DFT results

We ran SCAN on In2AlAs2Sb (space group P3m1) and found that its calculated gap between filled and empty levels is 0.154 eV.
In the lab, undoped LaBiFe2O6 (orthorhombic perovskite, Pnma) shows a band gap of 2.17 eV (ceramic, UV-Vis-NIR diffuse reflectance). When a Cd dopant on a Fe site (Cd_Fe) (site 1 of 2) in LaBiFe2O6 (space group R3) (1-in-6 replacement) is calculated with HSE06 hybrid DFT, the calculated widest gap near the Fermi level is 2.372 eV, the calculated gap between filled and empty levels is 0.057 eV, the net spin moment of the cell is 4 μB and the largest spin moment on one atom is 4.159 μB.
We ran DFT (PBEsol) on a P dopant on a S site (P_S) (5-fold site) in Co9S8 (nonacobalt octasulfide) (space group I4/mmm) (1-in-16 replacement) and found that its substitution energy is 0.1 eV.
We ran PET-OMAD-S (machine-learned potential) on neutral antisite Si on the Ge sublattice (Si_Ge) in WGeSi (space group C2/m) (relative to the pure elements, supercell of 36 atoms) and found that its formation energy is -0.6 eV.
We ran DFT (PBEsol) on BaSrZrTiO6 (space group Pmm2) and found that its formation energy is -3.3 eV per atom.
When the (110) thortveitite-type indium disilicate surface (5.1 Å thick film) is calculated with DFT-LDA, the electron affinity is 5.4 eV.
We ran BLYP on Pb2FeTaO6 (lead iron tantalate) (space group P4/mmm) (remark: not the ground state) and found that its magnetic moment is 0.4 μB per atom.
When the (010) VCoSi surface (space group Pnma) (7.0 Å thick film) is calculated with DFT (PBE), the surface energy is 3.1 J/m².
When the (100) Zn2SeS surface (space group Pmn21) (3.9 Å thick film) is calculated with PBE+U, the electron affinity is 3.1 eV.
When PtPd3Ge2Si2 (space group Pm) is calculated with DFT-LDA, the density of states within about 0.4 eV of the Fermi level is 0.270 states/eV per atom.
When Cl substituting for O (next to 1 Mg and 3 Zn) in Mg2CdZnO4 (space group P3m1) (25% Cl) is calculated with r2SCAN meta-GGA, the calculated widest gap near the Fermi level is 0.630 eV and the calculated gap between filled and empty levels is 0.000 eV.
When Sn substituting for Nb in Ta2NbC3 (space group P-3m1) (1 in 4) is calculated with DFT (PBEsol), the substitution energy is 5.7 eV.